Simulation summary

GaAlP2 in C2/m / r2SCAN+D3(BJ) / average volume per atom 20 Å³/atom
GeNbSi7W3 in P4mm, #99 / PET-MAD-S 1.6 (machine-learned potential) / average volume per atom 14 Å³/atom
VMo2CrO6 in R3, at 8 GPa / DFT (LDA) / average volume per atom 9 Å³/atom
GeBrI in C2/m / rVV10 / average volume per atom 33 Å³/atom
GeO2SiSr6 in Imm2, #44, at 2 GPa / HISS / average volume per atom 25 Å³/atom
F2Mn2OSr2Te2 in I4/mmm, #139, -1% axial strain in the [110] direction / DFT-HSE06 / average volume per atom 20 Å³/atom
CoInSb in F-43m, #216 / DFT-r2SCAN / average volume per atom 19 Å³/atom
ordered Mo0.75W0.25N in P-6m2, #187, -0.8% axial strain in the [11-20] direction / DFT-PBEsol / average volume per atom 10 Å³/atom
NaCl-type cadmium sulphide, biaxial ε∥ = +3%, (111) plane / DFT-PBEsol / average volume per atom 20 Å³/atom; vs experiment: unstrained CdS (F-43m): volume 24.81 Å³/atom (diffraction)
ClLuO4Sb2 in P4/mmm, #123 / PET-OMat-S+D3(BJ) (machine-learned potential) / average volume per atom 15 Å³/atom
BiCoS in Pmn21, #31 / DFT-r2SCAN / average volume per atom 18 Å³/atom
fergusonite lanthanum niobate in C2/c, #15 / PET-OMat-S (machine-learned potential) (remark: doubtful) / average volume per atom 15 Å³/atom; vs experiment: volume 13.95 Å³/atom (diffraction)